First-principles data

We ran PBEsol on Ga$_{3}$AsP$_{2}$O$_{12}$ in C2, #5 (+1.6% biaxial (100) strain at constant perpendicular cell length) and found that its calculated band gap E$_{g}$ is 3.77 eV. When TiW$_{2}$Ta$_{2}$ in Cm, #8 (uniaxial strain ε = -1.2% along [001]) is calculated with PBE, the DOS within ~0.2 eV of E$_{F}$ is 1.100 states/eV per atom, the strain energy is 1.708 meV/atom and the uniaxial stress (tension positive) is -2.585 GPa. When arsenic pentafluoride in I4/m, #87 (+1.6% isotropic strain within the (001) plane) is calculated with r²SCAN+D4, the cell volume per atom is 13.0 Å³/atom. Measurements on unstrained AsF5 (P63/mmc) find a volume of 15.42 Å³/atom (diffraction). We ran PBEsol on a sheet of Sb2AsPO8 and found that its m$_{e}$* is 0.71 m_0. We ran MACE-MPA-0 (machine-learned potential) on Cs2Sr2Cl3Br3 in P-4m2 (remark: without LO-TO splitting) and found that its highest Γ-point phonon frequency is 234 cm⁻¹. When yttrium monosilicide in Fm$\bar{3}$m, #225 is calculated with r²SCAN (remark: doubtful: it includes the strain energy of another functional's geometry), the energy relative to the Cmcm phase is 395.1 meV/atom. When Cs6CoZnCl10 in I-42m (-2.4% uniaxial strain along [110]) is calculated with PBEsol, the lattice constant a is 9.018 Å, the unit-cell edge length c is 14.46 Å, the ρ is 3.605 g/cm³, the mean nearest-neighbor separation is 2.759 Å, the shortest Cl–neighbor distance in the first coordination shell is 2.219 Å and the distance from Cl to its farthest first-shell neighbor is 3.616 Å. When Ag$_{2}$CuAl in P3m1, #156 (uniaxial strain ε = +1.6% along [11$\bar{2}$0]) is calculated with EAM (force field), the strain energy is 1.177 meV/atom and the uniaxial stress (tension positive) is 1.438 GPa. When Hg$_{2}$ZnTe$_{3}$ in C2, #5 (uniaxial strain ε = +0.5% along [100]) is calculated with r²SCAN+SOC, the m$_{e}$* is 0.24 m_0. When trizinc diantimonide in Pn$\bar{3}$m, #224 is calculated with TPSS (remark: doubtful), the DOS within ~0.2 eV of E$_{F}$ is 0.289 states/eV per atom. We ran PBEsol on NbW$_{2}$Mo$_{2}$ in Fmm2, #42 (+1.5% biaxial (001) strain at constant perpendicular cell length) and found that its DOS within ~0.2 eV of E$_{F}$ is 0.488 states/eV per atom, its strain energy is 12.77 meV/atom and its half-trace of the in-plane stress tensor (compression negative) is 8.766 GPa. We ran LAK on ordered Cd$_{0.5}$Hg$_{0.5}$Se$_{0.5}$Te$_{0.5}$ in R3m, #160 (+3% biaxial (0001) strain at constant perpendicular cell length) and found that its calculated band gap E$_{g}$ is 0.00 eV.